We ran r2SCAN+U on FeZr7Mo8O32 (space group C2) and found that its largest atomic magnetic moment is 3.93 μ_B, its magnetisation μ0M is 0.23 T and its energy of the lowest non-ferromagnetic order relative to the ferromagnetic state is -9 meV per magnetic atom.
When LiEu2Mg (space group P4/mmm) is calculated with r2SCAN+rVV10, the largest atomic magnetic moment is 7.08 μ_B, the magnetisation μ0M is 0.00 T, the absolute DOS spin polarization at EF is 0.00 % and the energy of the lowest non-ferromagnetic order relative to the ferromagnetic state is -46 meV per magnetic atom.
When Fe8Al2Si (space group C2/m) is calculated with r2SCAN, the largest atomic magnetic moment is 2.68 μ_B, the magnetisation μ0M is 1.74 T, the absolute DOS spin polarization at EF is 37 % and the energy of the lowest non-ferromagnetic order relative to the ferromagnetic state is 43 meV per magnetic atom.
We ran HSEsol on Ag8Mg3Ga4IrF28 (space group Pm) and found that its largest atomic magnetic moment is 0.11 μ_B and its magnetisation μ0M is 0.02 T.
We ran r2SCAN+U+rVV10 on KMnPO4·H2O (space group Pmn2_1) and found that its largest atomic magnetic moment is 4.21 μ_B, its magnetisation μ0M is 0.00 T and its energy of the lowest non-ferromagnetic order relative to the ferromagnetic state is -10 meV per magnetic atom.
We ran r2SCAN+U on GdMnO3 (space group Pnma) and found that its largest atomic magnetic moment is 6.85 μ_B, its magnetisation μ0M is 0.60 T and its energy of the lowest non-ferromagnetic order relative to the ferromagnetic state is -11 meV per magnetic atom.
We ran r2SCAN+U on AgMn6As7O24 (space group P21/m) and found that its largest atomic magnetic moment is 4.24 μ_B, its magnetisation μ0M is 0.00 T and its energy of the lowest non-ferromagnetic order relative to the ferromagnetic state is -6 meV per magnetic atom.
We ran r2SCAN on Co6Sn2B (space group Fm-3m) and found that its largest atomic magnetic moment is 1.03 μ_B, its magnetisation μ0M is 0.00 T, its absolute DOS spin polarization at EF is 0.00 % and its energy of the lowest non-ferromagnetic order relative to the ferromagnetic state is -12 meV per magnetic atom.
When La5Sn2Bi2 (space group Cmce) is calculated with r2SCAN, the largest atomic magnetic moment is 0.16 μ_B, the magnetisation μ0M is 0.03 T and the absolute DOS spin polarization at EF is 43 %.
We ran B3LYP on Zn16CO15 (space group Cm) and found that its largest atomic magnetic moment is 0.86 μ_B, its magnetisation μ0M is 0.00 T and its energy of the lowest non-ferromagnetic order relative to the ferromagnetic state is -3 meV per magnetic atom.
We ran r2SCAN on VFe3Al2 (space group Cmmm) (remark: the magnetic order is undecided) and found that its largest atomic magnetic moment is 1.73 μ_B, its magnetisation μ0M is 0.00 T and its absolute DOS spin polarization at EF is 0.00 %.
When Ca12Fe4GaAl3Zr8Si4O48 (space group C2) is calculated with r2SCAN+U, the largest atomic magnetic moment is 3.78 μ_B, the magnetisation μ0M is 0.00 T and the energy of the lowest non-ferromagnetic order relative to the ferromagnetic state is -9 meV per magnetic atom.
When Ba24AgMo7O48 (space group P-1) is calculated with r2SCAN (remark: the magnetic order is undecided), the largest atomic magnetic moment is 0.05 μ_B, the magnetisation μ0M is 0.01 T and the absolute DOS spin polarization at EF is 81 %.
We ran r2SCAN on Sc6Mg2O (space group P-3m1) (remark: the magnetic order is undecided) and found that its largest atomic magnetic moment is 0.17 μ_B, its magnetisation μ0M is 0.16 T, its absolute DOS spin polarization at EF is 18 % and its energy of the lowest non-ferromagnetic order relative to the ferromagnetic state is 4 meV per magnetic atom.
We ran r2SCAN+U on Ca2MnF6 (space group P4_2/mnm) (remark: the magnetic order is undecided) and found that its largest atomic magnetic moment is 4.29 μ_B, its magnetisation μ0M is 0.43 T and its energy of the lowest non-ferromagnetic order relative to the ferromagnetic state is 0.0 meV per magnetic atom.
We ran r2SCAN on Ba8Sr2Au3IrO16 (space group Pmm2) (remark: the magnetic order is undecided) and found that its largest atomic magnetic moment is 0.86 μ_B and its magnetisation μ0M is 0.05 T.
We ran r2SCAN on MnCo2Ga3 (space group P4/mmm) and found that its largest atomic magnetic moment is 3.33 μ_B, its magnetisation μ0M is 0.00 T, its absolute DOS spin polarization at EF is 0.00 % and its energy of the lowest non-ferromagnetic order relative to the ferromagnetic state is -9 meV per magnetic atom.
We ran r2SCANh on Sr8MnHf7N16 (space group C2/m) and found that its largest atomic magnetic moment is 3.26 μ_B, its magnetisation μ0M is 0.00 T and its energy of the lowest non-ferromagnetic order relative to the ferromagnetic state is -4 meV per magnetic atom.
We ran r2SCANh on Sr7Mg16PdP16 (space group Cm) (remark: the magnetic order is undecided) and found that its largest atomic magnetic moment is 0.57 μ_B and its magnetisation μ0M is 0.00 T.
When CaVO2 (space group R-3m) is calculated with HSE06, the largest atomic magnetic moment is 2.21 μ_B, the magnetisation μ0M is 0.00 T and the energy of the lowest non-ferromagnetic order relative to the ferromagnetic state is -131 meV per magnetic atom.
When Zr15VO32 (space group P1) is calculated with r2SCAN (remark: the magnetic order is undecided), the largest atomic magnetic moment is 0.80 μ_B, the magnetisation μ0M is 0.02 T and the energy of the lowest non-ferromagnetic order relative to the ferromagnetic state is 0.0 meV per magnetic atom.
We ran r2SCAN on Hg12Cd11NiO24 (space group C2/m) (remark: the magnetic order is undecided) and found that its largest atomic magnetic moment is 1.63 μ_B, its magnetisation μ0M is 0.03 T and its energy of the lowest non-ferromagnetic order relative to the ferromagnetic state is 0.0 meV per magnetic atom.
When ZnMnF6 (space group R-3) is calculated with r2SCAN, the largest atomic magnetic moment is 2.44 μ_B, the magnetisation μ0M is 0.37 T and the energy of the lowest non-ferromagnetic order relative to the ferromagnetic state is 1 meV per magnetic atom. In the lab, it shows a saturation moment per atom of 0.359 μB (LiSbF6 type, 4.2 K, magnetization vs 1/H).
When 1T-CrTe2 (space group P-3m1) is calculated with r2SCAN+rVV10 (remark: the magnetic order is undecided), the largest atomic magnetic moment is 2.96 μ_B, the magnetisation μ0M is 0.38 T, the absolute DOS spin polarization at EF is 28 % and the energy of the lowest non-ferromagnetic order relative to the ferromagnetic state is 3 meV per magnetic atom. Measurements on it find a saturation moment per atom of 0.5667 μB.